Rh₃PtAl₄ [Pmmm] by N12 -> V/N 13 A^3/atom
Y2PtAg [Fm-3m] by LDA -> V/N 21 A^3/atom
BeCdPo₂ [Pmn2₁] by HSE06 -> V/N 31 A^3/atom
ScCoPdIn [F-43m] by MACE-MPA-0 (machine-learned potential) -> V/N 16 A^3/atom
ZrNiCuZn [F4̄3m] by PBEsol -> V/N 14 A^3/atom
YAg₂GaSi [Cmcm] by MACE-MPA-0 (machine-learned potential) -> V/N 19 A^3/atom
Z phase (NbCrN), -2% axial strain in the [001] direction by PBEsol -> V/N 11 A^3/atom; vs lab value: unstrained NbCrN (P4/nmm): volume 11.36 Å³/atom (diffraction)
CaZnSi [I4₁md] by SevenNet-l3i5 (machine-learned potential) -> V/N 22 A^3/atom
SrSe₂ [I4/mmm] by r2SCAN -> V/N 30 A^3/atom
Pb2SnSeTe2 [Imm2] by LDA -> V/N 30 A^3/atom
Sr₂Ru₄Ge₂AsP [Amm2], -2% (100) biaxial strain by AM05 -> V/N 18 A^3/atom
Al₂PAs [P4̄m2], P = 2 GPa by r2SCAN -> V/N 21 A^3/atom